BCu2GaS4 (Ama2) was studied in evGW0@r2SCAN, where its calculated band gap equals 0.85 eV. Within HSE06 hybrid DFT, the (010) surface of BiInSe3 (Pnma) (8.2 Å film) is found to have a calculated band gap of 2.19 eV. When BiInSe3 (alloy, R-3m) is measured, the band gap is 0.85 eV (film, optical). Within HISS, the (110) facet of half-Heusler RuSbV (8.4-Å-thick slab) is found to have a calculated band gap of 0.83 eV. The (11-20) surface of MnPtGe (P-6m2) (4.2 Å film) was studied in HSE06 hybrid DFT, where its calculated band gap equals 0.00 eV. zinc blende GaN (F-43m) was studied in LMBJ, where its calculated band gap equals 2.96 eV. In the lab, it shows a band gap of 3.28 eV (zinc blende, direct). Within HSEsol, a (10-10) film of VNi3 (about 8 Å thick, with Pd for the outermost Ni) is found to have a calculated band gap of 0.00 eV. Within HSE06 hybrid DFT, the (010) facet of S6Sc5Y (C2/m) (16.5-Å-thick slab) is found to have a calculated band gap of 0.00 eV. Ag2RaS4Sn (I222) was studied in SCAN+rVV10, where its calculated band gap equals 0.87 eV. Within DFT (PBEsol), the (110) surface of MgPtIn (F-43m) (6.7 Å film) is found to have a calculated band gap of 0.00 eV. Within DFT (PBEsol), the (0001) facet of NiPd3 (P63/mmc) (6.6-Å-thick slab) is found to have a calculated band gap of 0.00 eV. Within DFT (PBEsol), the (11-20) facet of AlAs4B3 (R3m) (8.7-Å-thick slab) is found to have a calculated band gap of 0.26 eV. The (001) facet of CuMg5Rh6 (Immm) (6.5-Å-thick slab) was studied in HSE12, where its calculated band gap equals 0.00 eV.